When NiZr2 (I4/mcm) at ambient pressure is measured, the volume is 18.32 Å³/atom (diffraction). With PET-OMAD-S (machine-learned potential), we obtain for NiZr2 (I4/mcm) (at 2 GPa) a cell volume per atom of 17.4 A^3/atom.